First-principles data

tetragonal Al$_{3}$Nb$_{2}$ (P4/m) (using the Zr$_{2}$Al$_{3}$ cell parameters) was studied in DFT (PBEsol), where its ρ$_{ab}$ (phonon-limited, 300 K) equals 57.17 μΩ-cm, its phonon-induced electrical resistivity in the c direction at room temperature equals 45.86 μΩ-cm, its electron-phonon coupling constant λ equals 0.630 and its electron mean free path λ (300 K) equals 3.088 nm.

hexagonal Mn$_{3}$Sn (P6$_{3}$/mmc) was studied in rev-vdW-DF2, where its density of states within about 0.2 eV of the Fermi energy equals 0.860 states/eV per atom, its spin polarization near the Fermi level equals -29.72 % and its maximum atom-resolved spin moment equals 3.142 μ_B. In the lab, it shows an ordered moment of 3 μB (hexagonal, AB-stacked breathing kagome, for Mn, neutron diffraction).

tetragonal Bi$_{2}$O$_{2}$Se (I4/mmm) (7.5 GPa) was studied in r2SCAN meta-GGA (remark: without LO-TO splitting), where its highest optical phonon frequency at Γ equals 473 cm-1.

monoclinic In$_{2}$S$_{3}$SeZn (Cm) was studied in mTASK, where its calculated minimum vertical band gap equals 2.784 eV.

Within TM, orthorhombic C$_{4}$Ta$_{3}$W (Amm2) is found to have a density of states within about 0.2 eV of the Fermi energy of 0.471 states/eV per atom.

tetragonal Ag$_{2}$AlAu$_{2}$ (I4/mmm) (using the Pd$_{2}$Ag$_{2}$Al cell parameters) was studied in r²SCAN+SOC, where its density of states within about 0.2 eV of the Fermi energy equals 0.250 states/eV per atom.

Within MACE-MPA-0 (machine-learned potential), tetragonal Ag$_{4}$O$_{3}$ (I4$_{1}$/amd) (remark: without LO-TO splitting) is found to have a highest optical phonon frequency at Γ of 483 cm-1.

CsRbY2O4 (P-6m2) (on the lattice of CsRbLa2O4) was studied in r2SCAN meta-GGA (remark: without LO-TO splitting), where its highest optical phonon frequency at Γ equals 436 cm-1.

Within r²SCAN+D3(BJ), trigonal N$_{6}$Ta$_{2}$TiW$_{3}$ (P3m1) is found to have a density of states within about 0.4 eV of the Fermi energy of 0.354 states/eV per atom.

hexagonal Rh$_{3}$Sn$_{2}$Y (P6mm) was studied in DFT (PBEsol), where its electrical resistivity at 300 K equals 10 μΩ-cm.

Within MACE-MPA-0 (machine-learned potential), HfNi4Au (F-43m) is found to have an E$_{f}$ of -0.4 eV per atom.

Within HSEsol, Sn5S4Te (C2/m) (on the lattice of Pb5S4Te) (remark: doubtful: the gap is so narrow that the bands may be crossed or inverted) is found to have a calculated band-gap energy of 0.0 eV.